Simulation summary

W4IrPt3 [Fmm2] was studied in SG4, where its average volume per atom equals 15.0 Å3/atom.

Within DFT (PBEsol), Mo2NiPt [Pmm2] (at 2 GPa) is found to have an average volume per atom of 13.8 Å3/atom.

Within r2SCAN meta-GGA, Al7P3As3Sb [Imm2] (remark: doubtful) is found to have a directionally averaged hole effective mass (harmonic mean) of 0.396 m0.

Within HSE06 hybrid DFT, CoCr2TiSe6 [R3] (remark: doubtful: the run may have ended in a false, metastable or unconverged electronic or spin state) is found to have a calculated band gap Eg of 0.00 eV.

Y2NiZnO6 [R-3] was studied in HSE06 hybrid DFT, where its enthalpy of formation equals -2.38 eV/atom.

B20 MnGe (+3% strain along [001], no Poisson relaxation) was studied in HSE06 hybrid DFT, where its calculated band gap Eg equals 0.00 eV. When unstrained MnGe (P213) is measured, the band gap is 0 eV (a metal, no gap).

Sc3CoRh2Pt6 [C2/m] (under biaxial strain of -3.6% in the (001) plane) was studied in BEEF-vdW, where its magnetic moment equals 0.16 μB/atom.

Zr3NbO8 [Pmm2] was studied in DFT (PBEsol), where its enthalpy of formation equals -3.26 eV/atom.

RbCuF6 [R-3m] was studied in optB88-vdW, where its enthalpy of formation equals -1.59 eV/atom.

Within r2SCAN+D3(BJ), NbW3S3Se5 [P3m1] (under biaxial strain of +2% in the (0001) plane) is found to have a lattice parameter along the a axis of 3.357 Å, a c-axis length of 25.19 Å, a density of 7.669 g/cm3, a mean nearest-neighbour (NN) spacing of 2.509 Å, a shortest bond length from Se to its first coordination sphere of 2.540 Å and a distance from selenium to the furthest atom in its first coordination sphere of 2.552 Å.

CrRh2Te4 [C2/m] (under biaxial strain of -3% in the (100) plane) was studied in DFT (PBEsol), where its density of states within about 0.2 eV of the Fermi energy equals 0.686 states/eV per atom, its DOS spin polarization near EF equals 0.91 %, its largest atomic spin magnetic moment equals 2.471 μ_B, its total energy per atom referenced to zero strain equals 14.16 meV atom⁻¹ and its average of the two in-plane principal stresses (tension taken as positive) equals -3.431 GPa.

VNi7 [Fm-3m] was studied in MACE-MPA-0 (machine-learned potential), where its longitudinal wave velocity of the polycrystalline aggregate equals 6.359 km s⁻¹, its speed of sound (shear waves, polycrystal) equals 3.379 km s⁻¹ and its ΘD (elastic) equals 503.4 K.

Within MACE-MPA-0 (machine-learned potential), In2Ga3NSb4 [R3m] is found to have an enthalpy of formation of 0.10 eV/atom.

Within PET-OMat-S (machine-learned potential), La2DyAg [I4/mmm] (remark: without LO-TO splitting) is found to have a highest-frequency Γ mode without LO–TO splitting of 103 cm-1.

Within MS1, Kr [Im-3m] (remark: doubtful: it includes the strain energy of another functional's geometry) is found to have a total energy relative to the hexagonal close-packed (A3) phase of 2.96 meV atom⁻¹.

Within SCAN, LiScPdGe [P4/nmm] (remark: doubtful: it includes the strain energy of another functional's geometry) is found to have an energy relative to the F-43m ordering of 279.3 meV atom⁻¹.

Sb3P5O14 [P-1] was studied in DFT (PBEsol) (remark: doubtful), where its electron effective mass equals 2.87 m0.

Cu2Se3 [Cmcm] was studied in DFT-LDA (remark: doubtful: it includes the strain energy of another functional's geometry), where its enthalpy of formation equals 0.05 eV/atom.

Within PET-MAD-S 1.6+D3(BJ) (machine-learned potential), In3Ga3Se4Te2 [Cm] is found to have an enthalpy of formation of -0.59 eV/atom.

Ca2Ni3CuSiGe [P3m1] was studied in MACE-MPA-0 (machine-learned potential), where its elastic stiffness coefficient c44 equals 22.22 GPa, its Poisson's ratio from the Hill-averaged bulk and shear moduli equals 0.277, its longitudinal wave velocity of the polycrystalline aggregate equals 5.076 km s⁻¹, its speed of sound (shear waves, polycrystal) equals 2.819 km s⁻¹ and its ΘD (elastic) equals 358.0 K.

BaLa2Ir [R-3m] (-0.5% biaxial strain in the (0001) plane) was studied in r2SCAN meta-GGA, where its lattice parameter along the a axis equals 4.270 Å, its c-axis length equals 31.25 Å, its density equals 6.131 g/cm3, its mean nearest-neighbour (NN) spacing equals 3.225 Å, its shortest bond length from Ir to its first coordination sphere equals 2.876 Å and its distance from iridium to the furthest atom in its first coordination sphere equals 2.876 Å.

GaAl7P2As6 [Pm] was studied in r2SCAN meta-GGA, where its enthalpy of formation equals -0.63 eV/atom.

Within PET-OMAD-S (machine-learned potential), ordered Sr5N2Se0.5S1.5 [P1] (under biaxial strain of -3% in the (010) plane) is found to have a total energy per atom referenced to zero strain of 14.67 meV atom⁻¹ and an average of the two in-plane principal stresses (tension taken as positive) of -3.307 GPa.

Within DFT (PBEsol), WCd6 [Fm-3m] is found to have a Poisson's ratio from the Hill-averaged bulk and shear moduli of 0.307, a longitudinal wave velocity of the polycrystalline aggregate of 3.839 km s⁻¹, a speed of sound (shear waves, polycrystal) of 2.027 km s⁻¹ and a ΘD (elastic) of 244.8 K.